Computed values

Within PBEsol+U, W2PbSnZn2O12 in P-3, #147 is found to have a calculated lowest direct bandgap of 1.664 eV. C11H15AuCl2N2O2 in P1, #1 was studied in evGW0@r2SCAN, where its calculated lowest direct bandgap equals 4.374 eV. ZnSrGe2O6 in R-3, #148 was studied in DFT-HSE06, where its calculated lowest direct bandgap equals 5.028 eV and its mh* (harmonic average over directions) equals 1.995 mₑ. C3H12AlN in R3m (+1.2% biaxial strain in the (11-20) plane) was studied in rVV10, where its calculated lowest direct bandgap equals 5.358 eV. the magnesium lead sulfide Mg3Pb4S7 in R-3m, #166 (+2.25% [1-100]/[0001] shear strain) was studied in DFT-HSE06, where its calculated lowest direct bandgap equals 1.356 eV, its total energy per atom referenced to zero strain equals 1.663 meV per atom and its shear component of the stress tensor equals 1.042 GPa. lithium orthovanadate (Li3VO4) in C2/m, #12 (in the unit cell of Li3NbO4) was studied in DD-RSH-CAM, where its calculated lowest direct bandgap equals 3.437 eV. When unstrained Li3VO4 (Pmn21) is measured, the optical gap is 3.87 eV (single crystal, UV-visible transmission edge). the cadmium mercury zinc oxide CdHgZn4O6 in P3m1, #156 was studied in DFT-HSE06, where its calculated lowest direct bandgap equals 0.547 eV. Within DFT-HSE06, the vanadium molybdenum oxide V2MoO8 in C2/m, #12 is found to have a calculated lowest direct bandgap of 1.814 eV. ordered SnTe0.25S1.75 in P3m1, #156 was studied in HSE06+D3(BJ), where its calculated lowest direct bandgap equals 1.555 eV and its mh* (harmonic average over directions) equals 0.512 mₑ. B4SbAs3 in P-43m, #215 was studied in SCAN+rVV10, where its calculated lowest direct bandgap equals 1.318 eV. Ga2BN3 in Imm2, #44 (under an applied pressure of 7.5 GPa) was studied in DD-RSH-CAM, where its calculated lowest direct bandgap equals 4.855 eV. Within PBE0, lutetium sulfide (Lu2S3) in R-3m, #166 is found to have a calculated lowest direct bandgap of 4.198 eV and a median optical transition energy E_med of 7.646 eV. Within AM05, K2PbMo2O8 in R-3m (on the lattice of Tl2PbMo2O8) is found to have a calculated lowest direct bandgap of 3.426 eV. ZrAg3KSe2S2 in Cmm2, #35 (+1% (001) biaxial strain) was studied in AM05, where its calculated lowest direct bandgap equals 2.083 eV. SrHSeBr in Cmc2_1, #36 (in the unit cell of BaHSeBr) was studied in DFT-r2SCAN, where its calculated lowest direct bandgap equals 3.772 eV. Mg2AlTaO6 in R3 (on the lattice of Mg2ScTaO6) was studied in TASK, where its calculated lowest direct bandgap equals 5.569 eV. Ruddlesden-Popper strontium orthotitanate in I4/mmm, #139 was studied in DFT-PBEsol, where its calculated lowest direct bandgap equals 2.125 eV. Cr2S3Se in P3m1 (+1% biaxial strain in the (0001) plane) was studied in HSE06+D3(BJ), where its calculated lowest direct bandgap equals 0.742 eV. Within HSEsol, wurtzstannite copper zinc germanium sulfide (+1.6% [010] uniaxial strain) is found to have a calculated lowest direct bandgap of 1.734 eV. Experiment gives unstrained Cu2ZnGeS4 (Pmn21) a smallest direct gap of 2.38 eV (300 K, electrolyte electroreflectance). Pd2TeSeO6 in Cm, #8 (+1% [010] uniaxial strain) was studied in GW (G₀W₀@HSE06), where its calculated lowest direct bandgap equals 3.084 eV. Within PBE0, BeZnHg3Te5 in Pm is found to have a calculated lowest direct bandgap of 1.388 eV. alpha-tin selenide (-1.5% [001] uniaxial strain) was studied in r2SCANh, where its calculated lowest direct bandgap equals 1.517 eV. Experimentally, unstrained SnSe (orthorhombic, Pnma) has a smallest direct gap of 1.2 eV (300 K). ZrHf4SSe9 in Cm, #8 was studied in B3PW91, where its calculated lowest direct bandgap equals 1.724 eV. Within DFT-HSE06, B3AlSb3As in Pmm2, #25 is found to have a calculated lowest direct bandgap of 0.545 eV. the lithium silver carbide LiAgC2 in P-6m2, #187 was studied in DFT-r2SCAN, where its calculated lowest direct bandgap equals 2.453 eV. Within PBE0, the barium strontium oxide BaSr3O3 in Imm2, #44 ((001) in-plane biaxial strain of +1%, no out-of-plane cell relaxation) is found to have a calculated lowest direct bandgap of 1.175 eV. Within r2SCAN+rVV10, ZnSnSi2O6 in R3, #146 is found to have a calculated lowest direct bandgap of 3.327 eV. Ga6NP5 in P3m1, #156 (+1% (0001) biaxial strain) was studied in sX-LDA (remark: doubtful: the gap is so narrow that the bands may be crossed or inverted), where its calculated lowest direct bandgap equals 0.111 eV. Within DFT-r2SCAN, Ga2In2B2AsSb5 in Pmm2 (at 4.5 GPa) (remark: doubtful: the gap is so narrow that the bands may be crossed or inverted) is found to have a calculated lowest direct bandgap of 0.140 eV. carbon dioxide (CO2) in Cmce, #64 was studied in evGW0@PBEsol, where its calculated lowest direct bandgap equals 11.58 eV. AuKS2O8 in P-1, #2 was studied in DFT (LDA), where its calculated lowest direct bandgap equals 1.946 eV. Ti2Sn2S5Se3 in P3m1 was studied in r2SCAN+D3(BJ), where its calculated lowest direct bandgap equals 0.460 eV.